Simulation summary

potassium pyrosulfate (C2/c) / DD-RSH-CAM / computed band gap 10.88 eV
BiCuSc2Mo6O24 (P21) / HSE06 / computed band gap 2.31 eV
Ga7SiCN7 (R3m) / r2SCAN / computed band gap 1.46 eV
magnesium tin telluride Mg30SnTe32 (P-43m) / HSE06 / computed band gap 0.95 eV
Sr4Sb2O (Pnma) / r2SCAN / computed band gap 1.64 eV
HgCd5Te2Se4 (C2) / an optimally tuned hybrid with spin-orbit coupling / computed band gap 1.34 eV
Ba3SnP3 (P21/c) / HSE06 / computed band gap 1.37 eV
zirconium oxysulfide (P2_13) / HSE06 / computed band gap 3.54 eV
CuGeAsSe (R3m) / r2SCAN / computed band gap 0.00 eV
thallium tungstate (I4/mmm) / r2SCAN / computed band gap 0.32 eV
delafossite AgRhO2 (R-3m) / an optimally tuned hybrid with spin-orbit coupling / computed band gap 1.60 eV; vs observed: band gap 1.7 eV (powder, diffuse reflectance)
Nb7Mo4ReO32 (P1) / HSE06 / computed band gap 1.22 eV
CuGe10SbTe12 (P-3m1) / r²SCAN+D4 / computed band gap 0.09 eV
GeAs2Te4 (R-3m) / HSE06+D3 / computed band gap 0.25 eV
TaIrSi (Pnma) / HSE06 / computed band gap 0.00 eV
cesium hydrogen selenide (Pnna) / HSE06 / computed band gap 3.88 eV